DFT results

When a neutral missing Se atom (site 4 of 7) in Sn<sub>2</sub>Ge<sub>6</sub>Se<sub>7</sub>Te [Pm] (32-atom cell) is calculated with HSE12s, the theoretical widest band gap in the vicinity of the Fermi level is 0.416 eV and the theoretical gap between the highest occupied and lowest unoccupied levels is 0.416 eV.
We ran r²SCAN on Co at the Cu position in CaCu<sub>2</sub>O<sub>2</sub> [I4<sub>1</sub>/amd] (25% Co) and found that its theoretical widest band gap in the vicinity of the Fermi level is 1.065 eV and its theoretical gap between the highest occupied and lowest unoccupied levels is 1.065 eV.
When Si at the S position in hawleyite (cadmium(II) sulfide) (1 in 16) is calculated with GGA-PBEsol (remark: doubtful), the theoretical widest band gap in the vicinity of the Fermi level is 0.267 eV. In the lab, undoped CdS (sphalerite, F-43m) shows a band gap of 2.4 eV.
When a neutral Fr interstitial in FrK2NbO4 [I-42m] (32-atom cell) is calculated with r²SCAN, the theoretical widest band gap in the vicinity of the Fermi level is 4.089 eV and the theoretical gap between the highest occupied and lowest unoccupied levels is 0.000 eV.
We ran r²SCAN on MgCdHgTe3 [P-4m2] and found that its theoretical widest band gap in the vicinity of the Fermi level is 0.988 eV and its theoretical gap between the highest occupied and lowest unoccupied levels is 0.988 eV.
When Sb at the Pb position in laurionite-type HPbOI (25% Sb) is calculated with RS-DDH, the theoretical widest band gap in the vicinity of the Fermi level is 1.504 eV, the theoretical gap between the highest occupied and lowest unoccupied levels is 1.504 eV, the cell spin magnetic moment is 1 μ_B and the largest on-site spin moment is 0.185 μ_B.
We ran TASK on a neutral missing As atom (site 6 of 6) in Al<sub>7</sub>As<sub>6</sub>Sb [R3m] (42-atom cell) and found that its theoretical widest band gap in the vicinity of the Fermi level is 0.400 eV and its theoretical gap between the highest occupied and lowest unoccupied levels is 0.000 eV.
We ran r²SCAN on neutral antisite In on the Ga sublattice in InGaS<sub>2</sub> [P6<sub>3</sub>mc] (32-atom cell) and found that its theoretical widest band gap in the vicinity of the Fermi level is 1.518 eV and its theoretical gap between the highest occupied and lowest unoccupied levels is 1.518 eV.
We ran HSE on InAl<sub>3</sub>N<sub>2</sub>P<sub>2</sub> [Pm] and found that its theoretical widest band gap in the vicinity of the Fermi level is 0.782 eV and its theoretical gap between the highest occupied and lowest unoccupied levels is 0.782 eV.
When KNaPb<sub>2</sub>Br<sub>6</sub> [R3] is calculated with HSE, the theoretical widest band gap in the vicinity of the Fermi level is 3.456 eV and the theoretical gap between the highest occupied and lowest unoccupied levels is 3.456 eV.
We ran HSE on chalcopyrite silver gallium ditelluride and found that its theoretical widest band gap in the vicinity of the Fermi level is 1.186 eV and its theoretical gap between the highest occupied and lowest unoccupied levels is 1.186 eV. Experiment gives AgGaTe2 (I-42d) a band gap of 1.32 eV (chalcopyrite, direct).
When K<sub>3</sub>Cu<sub>3</sub>As<sub>2</sub> [R-3m] is calculated with HSE, the theoretical widest band gap in the vicinity of the Fermi level is 2.048 eV and the theoretical gap between the highest occupied and lowest unoccupied levels is 2.048 eV.
We ran DD-r²SCANH on a neutral O interstitial in SnB2TiO6 [R-3] (40-atom cell) and found that its theoretical widest band gap in the vicinity of the Fermi level is 3.447 eV and its theoretical gap between the highest occupied and lowest unoccupied levels is 3.447 eV.
When Bi substituting for Ge in orthorhombic CuGeO3 [Pmma] (25% Bi) is calculated with r²SCAN+D3(BJ) (remark: not the ground state), the theoretical widest band gap in the vicinity of the Fermi level is 0.544 eV and the theoretical gap between the highest occupied and lowest unoccupied levels is 0.000 eV. In the lab, undoped CuGeO3 (Pmma) shows an optical gap of 3.5 eV (roughly, at an unstated temperature, from the absorption edge).
We ran DD-PBE0 on Sc<sub>4</sub>InAlN<sub>6</sub> [Pmm2] and found that its theoretical widest band gap in the vicinity of the Fermi level is 1.455 eV and its theoretical gap between the highest occupied and lowest unoccupied levels is 1.455 eV.
We ran HSE06+D3(BJ) on Hf4S3Se5 [Pm] and found that its theoretical widest band gap in the vicinity of the Fermi level is 1.257 eV and its theoretical gap between the highest occupied and lowest unoccupied levels is 1.257 eV.
When B at the C position in rubidium cyanamide [C2/m] (1 in 7) is calculated with GGA-PBEsol, the theoretical widest band gap in the vicinity of the Fermi level is 2.697 eV and the theoretical gap between the highest occupied and lowest unoccupied levels is 0.229 eV.
We ran r²SCAN+rVV10 on Zr at the Al position in orthorhombic silver aluminium oxide (1 in 8) and found that its theoretical widest band gap in the vicinity of the Fermi level is 1.128 eV and its theoretical gap between the highest occupied and lowest unoccupied levels is 0.000 eV. In experiments on undoped AgAlO2 (Pna21), the band gap is 2.95 eV (powder).
When neutral antisite P on the Sb sublattice in GaAl<sub>2</sub>P<sub>2</sub>Sb [Cm] (54-atom cell) is calculated with HSE, the theoretical widest band gap in the vicinity of the Fermi level is 1.632 eV and the theoretical gap between the highest occupied and lowest unoccupied levels is 1.632 eV.
When a neutral S vacancy (site 5 of 5) in Mg2Zn4S5Se [Cm] (36-atom cell) is calculated with DD-RSH-CAM (remark: doubtful: the step to a band edge, which was taken from another method's bands, may not hold here), the theoretical widest band gap in the vicinity of the Fermi level is 3.885 eV and the theoretical gap between the highest occupied and lowest unoccupied levels is 3.885 eV.
When ferroelectric RbH2PO4 [Fdd2] is calculated with AM05, the theoretical widest band gap in the vicinity of the Fermi level is 5.575 eV and the theoretical gap between the highest occupied and lowest unoccupied levels is 5.575 eV.
We ran DD-RSH-CAM on orthorhombic silicon(IV) sulfide and found that its theoretical widest band gap in the vicinity of the Fermi level is 5.147 eV and its theoretical gap between the highest occupied and lowest unoccupied levels is 5.147 eV.
We ran r²SCANh on Rb at the Cs position in Cs<sub>2</sub>ZnPo<sub>2</sub> [C2/c] (1 in 12) and found that its theoretical widest band gap in the vicinity of the Fermi level is 2.258 eV and its theoretical gap between the highest occupied and lowest unoccupied levels is 2.258 eV.
We ran B3LYP on Rb substituting for Cs (19-fold site) in Cs2NaGaF6 [R-3m] (1 in 8) and found that its theoretical widest band gap in the vicinity of the Fermi level is 8.620 eV and its theoretical gap between the highest occupied and lowest unoccupied levels is 8.620 eV.